DFT results

DFT-PBEsol run on Hg2Se3TeZn2 [Pm], at 2 gigapascals finished: volume = 25.9 Å³ per atom
DFT-PBE run on Hf2S6Ti [P-3m1] finished: hole mass (harmonic mean over directions) = 0.599 m_e
DFT (LDA) run on F2Pb [Fm-3m], under biaxial strain of -3% in the (111) plane finished: energy relative to the unstrained cell = 10.07 meV/atom, mean in-plane stress, positive in tension = -3.371 GPa
PET-OMAD-S (machine-learned potential) run on AgHgMgSn [F-43m] finished: formation energy = -0.07 eV per atom
PET-MAD-S 1.6 (machine-learned potential) run on S2Sb [C2/c] finished: volume = 24.4 Å³ per atom
DFT-PBE run on Hf3TaS6Se2, sheet, +6% biaxial strain in its plane finished: density of states within about 0.2 eV of the Fermi level = 0.460 states/eV per atom, energy relative to the unstrained cell = 72.19 meV/atom, mean in-plane stress, positive in tension = 4.493 N/m
DFT-PBE run on CdNbSb2 [P3m1] finished: volume = 28.2 Å³ per atom
DFT-PBE run on CuLiMn2O4 [P-1] finished: largest spin moment on one atom = 3.656 μB
DFT-PBE run on ZnGeN2 [P3m1], +2.4% biaxial strain in the (10-10) plane, other dimensions held (remark: doubtful: the gap is so narrow that the bands may be crossed or inverted) finished: calculated band gap = 0.02 eV [experiment: unstrained ZnGeN2 (orthorhombic, Pna21): band gap 3.3 eV]
HSE06@PBE run on baddeleyite-type NOTa, uniaxial [100] strain of +2% finished: calculated band gap = 3.34 eV [experiment: unstrained NOTa (P21/c): band gap 2.4 eV (powder, metal-loaded photocatalyst)]
MACE-MPA-0 (machine-learned potential) run on HfO6Pb2Ti [Fm-3m] (remark: without LO-TO splitting) finished: highest zone-center phonon frequency = 787 cm⁻¹
MACE-MPA-0 (machine-learned potential) run on CoFe3Ni5Pt3 [Pmmm] finished: formation energy = -0.14 eV per atom
PET-OMat-S (machine-learned potential) run on ordered HgSe0.5Te0.5 [R3m] (remark: without LO-TO splitting) finished: highest zone-center phonon frequency = 147 cm⁻¹
HSEsol run on As3GaIn2 [P3m1] finished: calculated band gap = 0.25 eV
DFT-PBEsol run on PtS2Se2Sn, two-dimensional crystal finished: calculated smallest direct gap = 1.388 eV
DFT-PBE run on AsCu4P3Zn4 [P-43m] finished: density of states within about 0.4 eV of the Fermi level = 0.090 states/eV per atom
DFT-PBE run on Br2Mn, two-dimensional crystal, biaxial strain ε∥ = +1.5% finished: net magnetic moment = 1.67 μB per atom
DFT-PBE run on C14 Laves phase Fe2Nb finished: lattice constant a = 4.793 Å, lattice constant c = 7.834 Å, density = 8.718 g/cm³, mean distance to the nearest neighbour = 2.525 Å, shortest distance from Nb to its first shell of neighbours = 2.809 Å, longest distance from Nb to its first shell of neighbours = 2.938 Å [experiment: a = 4.83, c = 7.88 Å (C14 (MgZn2 type))]
r²SCAN+D3(BJ) run on MgSe2Sr [R-3m], biaxially strained by -2.25% in the (0001) plane, cell otherwise fixed finished: calculated band gap = 2.67 eV
r²SCAN+D3(BJ) run on CdZn5OTe5 [P3m1] (remark: doubtful: the gap is so narrow that the bands may be inverted) finished: mean electron effective mass = 0.11 electron masses
DFT-PBEsol run on O6Sc2SrTi [Imm2] finished: density = 4.361 g/cm³, mean distance to the nearest neighbour = 1.971 Å, lattice constant a = 5.818 Å, lattice constant b = 7.820 Å, lattice constant c = 5.380 Å, mean distance from the Sr site to its 5 nearest neighbours = 2.503 Å
DFT-PBE run on O6PbSrZr2 [Cm] finished: shortest distance from Pb to another atom = 2.398 Å
PBE+D3(BJ) run on 1T-Se2Sn, uniaxial [1-100] strain of +3% finished: mean transverse strain = -1.039 %
PBE+U run on Na3LiV2O6 [C2/c] finished: lattice constant a = 5.296 Å, lattice constant b = 9.337 Å, lattice constant c = 10.68 Å, β of the conventional cell = 100.0 °
DFT (LDA) run on cubic HfO3Sr [Pm-3m] finished: Poisson's ratio (Hill average) = 0.249, longitudinal speed of sound in a polycrystal = 6.655 km/s, transverse speed of sound in a polycrystal = 3.845 km/s, elastic Debye temperature = 535.3 K [experiment: HfO3Sr (orthorhombic perovskite, Pnma): longitudinal speed of sound 6118 m/s (ceramic, 298 K, 91% dense, ultrasonic pulse-echo), transverse speed of sound 3531 m/s (ceramic, 298 K, 91% dense, ultrasonic pulse-echo), Debye temperature 490 K (ceramic, from elastic constants, 91% dense, ultrasonic pulse-echo)]
LAK run on C2NbV [P-6m2], at the lattice parameters of TaNbC2 finished: density of states within about 0.2 eV of the Fermi level = 0.311 states/eV per atom
DFT-PBEsol run on anatase O2Ti, under biaxial strain of -2% in the (110) plane finished: volume = 11.1 Å³ per atom [experiment: unstrained O2Ti (I41/amd): volume 12.01 Å³/atom (diffraction)]
r²SCAN+D3(BJ) run on 1T-PtS2 [P-3m1] finished: lattice constant a = 3.552 Å, lattice constant c = 5.089 Å, density = 7.742 g/cm³, mean distance to the nearest neighbour = 2.387 Å, shortest distance from Pt to another atom = 2.387 Å [experiment: a = 3.537 Å (CdI2 type), density 7.85 g/cm³ (300 K)]
DFT-HSE06 run on CdSSeSn, two-dimensional crystal finished: calculated smallest direct gap = 1.126 eV
vdW-DF-cx run on AgNi5Sn2 [Amm2] finished: calculated band gap = 0.00 eV
DFT-PBE run on Al3Ga2N7Sc2 [Cm], under biaxial strain of -3.6% in the (001) plane finished: calculated smallest direct gap = 2.413 eV
rigid-ion Morse (force field) run on CaO3Zr [Cm] finished: volume = 13.4 Å³ per atom [experiment: CaO3Zr (Pm-3m): volume 12.99 Å³/atom (diffraction)]